Cr₂MnFeP₄ (#9)
functional: r2SCAN meta-GGA
maximum on-site magnetic moment: 2.05 μB
magnetization: 0.80 T
absolute spin polarisation at the Fermi level: 31 %
magnetic energy difference ΔE = E_other − E_FM (lowest-energy other order): 30.2 meV per magnetic atom

ganomalite (Ca₅Pb₉MnSi₉O₃₃)
functional: r2SCAN meta-GGA
remark: the magnetic order is undecided
maximum on-site magnetic moment: 4.28 μB
magnetization: 0.07 T

NiPd₂Zn (#123)
functional: r2SCAN meta-GGA
maximum on-site magnetic moment: 0.98 μB
magnetization: 0.24 T
absolute spin polarisation at the Fermi level: 67 %
magnetic energy difference ΔE = E_other − E_FM (lowest-energy other order): 5 meV per magnetic atom

Na₃CrCl₅ (#65)
functional: r2SCAN+U+rVV10
maximum on-site magnetic moment: 3.36 μB
magnetization: 0.00 T
magnetic energy difference ΔE = E_other − E_FM (lowest-energy other order): -112 meV per magnetic atom

CaFeN₂ (#122)
functional: r2SCAN meta-GGA
maximum on-site magnetic moment: 2.40 μB
magnetization: 0.00 T
absolute spin polarisation at the Fermi level: 0.0 %
magnetic energy difference ΔE = E_other − E_FM (lowest-energy other order): -396.8 meV per magnetic atom

La₂AuRuO₆ (#58)
functional: r2SCAN meta-GGA
maximum on-site magnetic moment: 1.51 μB
magnetization: 0.00 T
magnetic energy difference ΔE = E_other − E_FM (lowest-energy other order): -6 meV per magnetic atom

EuTe (P63/mmc)
functional: DFT (PBE)
maximum on-site magnetic moment: 6.86 μB
magnetization: 1.15 T
absolute spin polarisation at the Fermi level: 100 %
magnetic energy difference ΔE = E_other − E_FM (lowest-energy other order): 12 meV per magnetic atom
measured: EuTe (NaCl type, Fm-3m): ordered moment 6.94 μB (for Eu, extrapolated to 0 K)

Gd₂NiPt (#225)
functional: r2SCAN meta-GGA
maximum on-site magnetic moment: 7.09 μB
magnetization: 0.00 T
absolute spin polarisation at the Fermi level: 0.0 %
magnetic energy difference ΔE = E_other − E_FM (lowest-energy other order): -2 meV per magnetic atom

Nb₂V₂O₇F₅ (#1)
functional: r2SCAN+rVV10
maximum on-site magnetic moment: 0.60 μB
magnetization: 0.00 T
magnetic energy difference ΔE = E_other − E_FM (lowest-energy other order): -9 meV per magnetic atom

Na₃UO₄ (#65)
functional: r2SCAN+U
maximum on-site magnetic moment: 0.84 μB
magnetization: 0.00 T
magnetic energy difference ΔE = E_other − E_FM (lowest-energy other order): -5 meV per magnetic atom

CaFe3O5 (Cmcm)
functional: r2SCAN+U+rVV10
maximum on-site magnetic moment: 3.86 μB
magnetization: 0.00 T
magnetic energy difference ΔE = E_other − E_FM (lowest-energy other order): -104 meV per magnetic atom
measured: ordered moment 3.792 μB (for Fe, 5 K, neutron powder diffraction)

calcium manganite (CaMnO₃) (#148)
functional: r2SCAN meta-GGA
maximum on-site magnetic moment: 2.51 μB
magnetization: 0.00 T
magnetic energy difference ΔE = E_other − E_FM (lowest-energy other order): -39.4 meV per magnetic atom
measured: CaMnO3 (perovskite, Pnma): ordered moment 2.7 μB (for Mn, 97% of Mn as Mn4+)

LiMnTiO₄ (#15)
functional: DFT (PBE)
maximum on-site magnetic moment: 3.04 μB
magnetization: 0.00 T
magnetic energy difference ΔE = E_other − E_FM (lowest-energy other order): -56 meV per magnetic atom

CrGeO₄ (#109)
functional: r2SCAN+U
maximum on-site magnetic moment: 1.84 μB
magnetization: 0.41 T
absolute spin polarisation at the Fermi level: 100 %
magnetic energy difference ΔE = E_other − E_FM (lowest-energy other order): 29.6 meV per magnetic atom

ReMn (Pm-3m)
functional: r2SCAN meta-GGA
maximum on-site magnetic moment: 2.90 μB
magnetization: 0.91 T
absolute spin polarisation at the Fermi level: 58 %
magnetic energy difference ΔE = E_other − E_FM (lowest-energy other order): 64 meV per magnetic atom

Y₇Pt₃ (#186)
functional: DFT (PBE)
maximum on-site magnetic moment: 0.15 μB
magnetization: 0.08 T
absolute spin polarisation at the Fermi level: 29 %
magnetic energy difference ΔE = E_other − E_FM (lowest-energy other order): 9 meV per magnetic atom

Mn2Pt3(CN)6 (C2/m)
functional: r2SCAN meta-GGA
maximum on-site magnetic moment: 4.06 μB
magnetization: 0.00 T
absolute spin polarisation at the Fermi level: 0.0 %
magnetic energy difference ΔE = E_other − E_FM (lowest-energy other order): -60 meV per magnetic atom

Fe₂CoPt (#123)
functional: r2SCAN meta-GGA
maximum on-site magnetic moment: 3.22 μB
magnetization: 1.91 T
absolute spin polarisation at the Fermi level: 62 %
magnetic energy difference ΔE = E_other − E_FM (lowest-energy other order): 165 meV per magnetic atom

EuMoO4 (I41/a)
functional: DFT (PBE)
maximum on-site magnetic moment: 6.54 μB
magnetization: 0.95 T
absolute spin polarisation at the Fermi level: 100 %
magnetic energy difference ΔE = E_other − E_FM (lowest-energy other order): 7 meV per magnetic atom

NaCu4FeO8 (F-43m)
functional: r2SCAN meta-GGA
maximum on-site magnetic moment: 3.58 μB
magnetization: 0.24 T
magnetic energy difference ΔE = E_other − E_FM (lowest-energy other order): -123 meV per magnetic atom

MnSiF6 (R-3)
functional: HSE06 hybrid DFT
maximum on-site magnetic moment: 4.32 μB
magnetization: 0.00 T
magnetic energy difference ΔE = E_other − E_FM (lowest-energy other order): -1 meV per magnetic atom

CoCrO₃ (#62)
functional: r2SCAN+U
maximum on-site magnetic moment: 2.61 μB
magnetization: 0.25 T
absolute spin polarisation at the Fermi level: 100 %
magnetic energy difference ΔE = E_other − E_FM (lowest-energy other order): -69 meV per magnetic atom

Li₅MnO₄ (#41)
functional: r2SCAN meta-GGA
remark: the magnetic order is undecided
maximum on-site magnetic moment: 3.06 μB
magnetization: 0.49 T
magnetic energy difference ΔE = E_other − E_FM (lowest-energy other order): 0.0 meV per magnetic atom

RbFe₂O₄ (#182)
functional: r2SCAN+U
maximum on-site magnetic moment: 3.40 μB
magnetization: 0.00 T
magnetic energy difference ΔE = E_other − E_FM (lowest-energy other order): -173 meV per magnetic atom

NiMnO(PO₄) (#15)
functional: HSE06 hybrid DFT
maximum on-site magnetic moment: 3.36 μB
magnetization: 0.27 T
magnetic energy difference ΔE = E_other − E_FM (lowest-energy other order): -9 meV per magnetic atom

Cr₇Se₉Cl₃ (#1)
functional: r2SCAN meta-GGA
maximum on-site magnetic moment: 3.01 μB
magnetization: 0.59 T
magnetic energy difference ΔE = E_other − E_FM (lowest-energy other order): 6 meV per magnetic atom

TiMnGe (P-62m)
functional: r2SCAN meta-GGA
maximum on-site magnetic moment: 3.37 μB
magnetization: 0.66 T
absolute spin polarisation at the Fermi level: 23 %
magnetic energy difference ΔE = E_other − E_FM (lowest-energy other order): 118 meV per magnetic atom

Mn2GeRuO6 (R-3)
functional: r2SCAN+U
remark: the magnetic order is undecided
maximum on-site magnetic moment: 4.16 μB
magnetization: 0.00 T
absolute spin polarisation at the Fermi level: 0.0 %
magnetic energy difference ΔE = E_other − E_FM (lowest-energy other order): -1 meV per magnetic atom

HfTaCo₄ (#216)
functional: r2SCAN meta-GGA
maximum on-site magnetic moment: 1.40 μB
magnetization: 0.71 T
absolute spin polarisation at the Fermi level: 43 %

MnZn (#227)
functional: r2SCAN meta-GGA
maximum on-site magnetic moment: 3.69 μB
magnetization: 0.00 T
absolute spin polarisation at the Fermi level: 0.0 %
magnetic energy difference ΔE = E_other − E_FM (lowest-energy other order): -381 meV per magnetic atom
measured: Mn0.50Zn0.50 (alloy, β1, CsCl type, Pm-3m): ordered moment 3.4 μB (for Mn, canted, total Mn moment, neutron diffraction)

β-Mn2V2O7 (C2/m)
functional: r2SCAN meta-GGA
maximum on-site magnetic moment: 3.98 μB
magnetization: 0.00 T
magnetic energy difference ΔE = E_other − E_FM (lowest-energy other order): -3 meV per magnetic atom
measured: Mn2V2O7 (alpha, triclinic, P-1): ordered moment 5.19 μB (single crystal, for Mn, 4 K, single-crystal neutron diffraction refinement)

Na₃OsN₃ (#36)
functional: r2SCAN meta-GGA
maximum on-site magnetic moment: 0.36 μB
magnetization: 0.00 T
absolute spin polarisation at the Fermi level: 0.0 %
magnetic energy difference ΔE = E_other − E_FM (lowest-energy other order): -8 meV per magnetic atom